According to HSE06, Si8C7Ge in Amm2 has a calculated widest DOS gap near the Fermi level E_F of 0.626 eV and a calculated electronic gap between occupied and empty levels of 0.626 eV.
At the HISS level, the (001) surface of VW2Si6 in C222 (6.4 Å film) (remark: doubtful: it includes the strain energy of another functional's geometry) shows a surface energy σ of 2.5 J m-2.
According to PBEsol, the (100) tetragonal NpAsS surface in No. 129 (d_slab = 3.8 Å) has a DOS within ~0.2 eV of E_F of 2.582 states/eV per atom, a spin polarisation in the vicinity of the Fermi level of 96.41 % and a highest spin moment of any atom of 3.321 Bohr magnetons.
According to PBEsol+DMFT, phosphorus incorporated on the oxygen sublattice (P_O) (site 3 of 4) in triclinic Li₆Nb₂O₇ in No. 2 (14.3% P doping) has a largest paramagnetic-state d-shell local moment at long times of 0.282 Bohr magnetons and a maximum short-time (τ = 0) d-shell moment of 1.495 Bohr magnetons.
According to vdW-DF, lithium incorporated on the scandium sublattice (Li_Sc) in trigonal discandium carbide (Sc₂C) in No. 164 (1 of 18 replaced) (remark: doubtful: it includes the strain energy of another functional's geometry) has a substitution energy of 1.3 eV.
According to OFR2, tetragonal MnNiZn₆ in No. 123 has a total magnetic moment per atom of 0.4 Bohr magnetons per atom.
According to PBEsol, the (001) tetragonal FePt₂ surface in No. 139 (d_slab = 11.3 Å) has a surface energy σ of 1.9 J m-2.
At the LDA level, calcium incorporated on the palladium sublattice (Ca_Pd) in pyrite-type palladium diselenide (1 of 16 replaced) (remark: doubtful: it includes the strain energy of another functional's geometry) shows a substitution energy of -2.1 eV.
According to HSEsol, a two-dimensional structure of rhombohedral Na₂UI₆ in No. 148 (number of layers: 1) has an E_vac − E_VBM of 7.3 eV.
As measured, Ca3MnNiO6 (R-3c) has an ordered moment of 2.2 μB (for Mn, neutron powder diffraction). At the HSE06 level, rhombohedral Ca₃MnNiO₆ in No. 167 (remark: not the ground state) shows a calculated widest DOS gap near the Fermi level E_F of 4.134 eV, a calculated electronic gap between occupied and empty levels of 4.134 eV and a highest spin moment of any atom of 2.717 Bohr magnetons.
According to BEEF-vdW, a neutral tellurium vacancy (V_Te) (site 3 of 5) in monoclinic Cu₄GaTe₅ in No. 8 (30-atom supercell) has a DOS within ~0.4 eV of E_F of 0.582 states/eV per atom.
According to PBEsol+SOC, Fe4RuCo4Ni in Pm (remark: doubtful) has a total magnetic moment per atom of 1.8 Bohr magnetons per atom.
At the HSE06 level, Cd substituting for Ti in L12 TiPt3 in Pm-3m (1 in 8) (remark: doubtful) shows a substitution energy of 1.6 eV.
At the HSEsol level, rhombohedral MoNiAl₁₀ in No. 148 shows a DOS within ~0.4 eV of E_F of 0.384 states/eV per atom.
At the TM level, a two-dimensional structure of monoclinic WMoSSe₃ in No. 11 (4L) shows a m_h* (harmonic average over directions) of 1.015 m_0.
At the HSE12s level, Sb substituting for Ge in Ti4Co7Ge6 in Im-3m (16.7% Sb) shows a DOS within ~0.4 eV of E_F of 0.387 states/eV per atom.
At the PBEsol level, niobium incorporated on the tantalum sublattice (Nb_Ta) (site 1 of 3) in 4Ha-tantalum diselenide (1 of 12 replaced) (remark: doubtful: it includes the strain energy of another functional's geometry) shows a substitution energy of -0.1 eV.
According to PET-OMat-S (machine-learned potential), a neutral iridium vacancy (V_Ir) (site 2 of 3) in triclinic Ti₄Ir₃ in No. 2 (supercell of 28 atoms, under titanium-rich conditions) has an E_form of 0.5 eV.
According to r2SCAN, nickel incorporated on the cobalt sublattice (Ni_Co) in tetragonal Co₂Pd₉Au in No. 123 (1 of 8 replaced) has a DOS within ~0.4 eV of E_F of 0.944 states/eV per atom, a spin polarisation in the vicinity of the Fermi level of -43.24 %, a net spin magnetisation per cell of 27.61 Bohr magnetons and a highest spin moment of any atom of 2.306 Bohr magnetons.
According to r²SCAN+rVV10, the (100) orthorhombic yttrium nickelate surface (d_slab = 11.0 Å) has a surface energy σ of 1.8 J m-2.
According to PBEsol, orthorhombic nickel molybdate (NiMoO₄) in No. 63 has a shear sound speed (polycrystalline) of 3.008 km s⁻¹ and a Debye characteristic temperature from elastic data of 431.3 K.
At the SevenNet-l3i5 (machine-learned potential) level, YPt2Ga in P63/mmc shows a cell volume per atom of 19 Å^3/atom.
According to HSE06, the (101) tetragonal Ti₂Ge surface in No. 129 (d_slab = 9.7 Å) (remark: doubtful: it includes the strain energy of another functional's geometry) has a surface energy σ of 2.4 J m-2.
At the HSEsol level, tetragonal Cs₂AuH₅ in No. 107 shows a calculated E_gap of 2.3 eV.
At the r2SCAN level, the (110) tetragonal FeRhPd surface in No. 129 (d_slab = 3.8 Å) (remark: doubtful: it includes the strain energy of another functional's geometry) shows a surface energy σ of 2.0 J m-2.
At the MACE-MPA-0 (machine-learned potential) level, a neutral Au vacancy (site 2 of 2) in Ba2Au3Cu in Fmmm (36-atom cell, from the pure elements) shows an E_form of 1.2 eV.
At the HSE06 level, a neutral B interstitial in TaNi in P4/mmm (32-atom cell, Ni-rich) (remark: doubtful: it includes the strain energy of another functional's geometry) shows an E_form of 0.0 eV.
According to r2SCAN, tetragonal Ba₄SrAu₅ in No. 123 has a lattice constant a of 3.962 Å and a lattice parameter c of 19.68 Å.
According to GAM, FeRuZn6 in Cmcm (remark: not the ground state) has a DOS within ~0.4 eV of E_F of 0.430 states/eV per atom, a spin polarisation in the vicinity of the Fermi level of -43.51 % and a highest spin moment of any atom of 2.405 Bohr magnetons.
At the r2SCAN level, sulfur incorporated on the nitrogen sublattice (S_N) (site 2 of 2) in triclinic Ga₆N₂PAs₃ in No. 1 (1 of 4 replaced) shows a substitution energy of -1.0 eV.
According to rVV10, tellurium incorporated on the sulfur sublattice (Te_S) (site 2 of 2) in monoclinic Ge₃S₂Se in No. 11 (1 of 8 replaced) has a substitution energy of 0.9 eV.
According to r2SCAN, orthorhombic Sc₁₀Bi₅Sb₃Te₂ in No. 38 has a DOS within ~0.4 eV of E_F of 0.323 states/eV per atom and a ΔE_mix vs. I4/mmm Sc₅Bi₄Te and I4/mmm Sc₅Sb₄Te of 1.415 meV atom⁻¹.